Calculated properties

MgGaAlSe$_{2}$STe (P1) by SG4 (remark: doubtful: it includes the strain energy of another functional's geometry) -> formation enthalpy -0.7 eV per atom
CrFe$_{5}$Ga$_{2}$ (I4/mmm) by r2SCAN (remark: doubtful: it relaxed to a cell whose proportions differ from the given one's by over 8%) -> bulk modulus 146 GPa
MgScCuZn (P4$_{2}$/mmc) by PBEsol -> atomic volume 17 Å³ per atom
YCuS$_{2}$ (P3m1) by HSE06 -> theoretical E$_{g}$ (direct) 3.154 eV, relative energy E$_{rel}$ (reference: C2/m structure) 5.95 meV atom⁻¹, direction-averaged hole mass m$_{h}$ (harmonic mean) 0.868 m_0
MnFe$_{2}$Ni (P4/mmm) by OFR2 (remark: doubtful) -> density of states within about 0.2 eV of the Fermi energy 0.914 states/eV per atom, average v$_{F}$ 3.378 10⁵ m/s, spin polarization near the Fermi level 16.92 %, maximum spin magnetic moment on a single atom 2.102 Bohr magnetons
AsSe (P2$_{1}$/c) by r2SCAN+D3(BJ) -> cell parameter a 6.748 Å, b lattice parameter 13.85 Å, lattice constant c 10.01 Å, crystal density 4.769 g/cm3, average nearest-neighbor distance 2.386 Å, angle β between the conventional lattice vectors a and c 113.6 ° [measured: a = 6.73 Å (single crystal, single-crystal X-ray diffraction, on the paper's own axes), density 4.811 g/cm³ (monoclinic)]
LiBaYICl$_{5}$ (P1) by PET-OMat-S (machine-learned potential) -> formation enthalpy -2.3 eV per atom
ordered Ta$_{0.25}$Nb$_{0.75}$Ni$_{2}$Cu (Fmm2) by PBEsol -> density of states within about 0.4 eV of the Fermi energy 0.621 states/eV per atom
HgMnCl$_{6}$ (C2/m) by r2SCAN+rVV10 -> crystal density 4.109 g/cm3, average nearest-neighbor distance 2.317 Å, cell parameter a 6.313 Å, b lattice parameter 10.35 Å, lattice constant c 6.128 Å, angle β between the conventional lattice vectors a and c 109.1 °
Ru$_{9}$Co (P$\bar{6}$m2) by PBEsol -> theoretical band gap E$_{g}$ 0.0 eV
ordered In$_{0.875}$Al$_{0.125}$As (Amm2) by r2SCAN -> atomic volume 28 Å³ per atom
Hg$_{2}$Be$_{3}$Se$_{3}$Te$_{2}$ (Cm), uniaxially strained by +2% along [010] by TASK -> theoretical band gap E$_{g}$ 1.5 eV
Sc4Ru2NiGa (R-3m) by r2SCAN -> formation enthalpy -0.6 eV per atom
Pt$_{3}$Ni$_{3}$Mg$_{2}$ (Pmmm) by SevenNet-0 (machine-learned potential) -> formation enthalpy -0.4 eV per atom
SrNi$_{3}$O$_{4}$ (P4/mmm) by r2SCAN -> atomic volume 13 Å³ per atom
InAl5P6 (C222), -0.75% biaxial strain in the (001) plane by r2SCAN -> longest P–neighbour distance in the first coordination sphere 2.519 Å, relative change in the (001) interplanar spacing 0.751 %
LaYNi4Ga2 (P-6m2) by SevenNet-0 (machine-learned potential) -> formation enthalpy -0.5 eV per atom
Hf$_{2}$TaZrS$_{8}$ (P3m1) by vdW-DF2 -> formation enthalpy -1.6 eV per atom
ordered ZnS$_{0.625}$Se$_{0.25}$Te$_{0.125}$ (P3m1), (0001) plane strained biaxially by +1.5% by HSE06 -> optical absorption threshold at 10 per micron 3.850 eV, reflectivity at 589 nm 18.82 %, refractive index at 589 nm 2.532, optical constant k at λ = 589 nm 0.011, refractive index at 193 nm 3.045, optical constant k at λ = 193 nm 1.974
ordered Hf$_{0.5}$Ti$_{1.5}$P (I4mm) by PET-OMat-S (machine-learned potential) (remark: without LO-TO splitting) -> maximum zone-center phonon frequency (no LO-TO splitting) 388 1/cm
CsRbNaAs (P63mc), at 1 GPa by PET-OMAD-S (machine-learned potential) -> atomic volume 35 Å³ per atom
LiCo$_{2}$SbSe$_{4}$ (I$\bar{4}$2m), under biaxial strain of -1.5% in the (001) plane, other dimensions fixed by r2SCAN -> average nearest-neighbor distance 2.344 Å, d$_{min}$(Sb–first shell) 2.690 Å, longest Sb–neighbour distance in the first coordination sphere 2.690 Å
AlB2-type VB2 (P6/mmm), -2.4% biaxial strain in the (0001) plane by PET-OMat-S (machine-learned potential) -> atomic volume 8 Å³ per atom [measured: unstrained VB2 (P6/mmm): volume 7.93 Å³/atom (295 K, diffraction)]
Ta3W2Mo (Cmmm), +0.5% biaxial strain in the (100) plane by PBEsol -> density of states within about 0.4 eV of the Fermi energy 0.744 states/eV per atom, mean in-plane stress (negative in compression) 1.522 GPa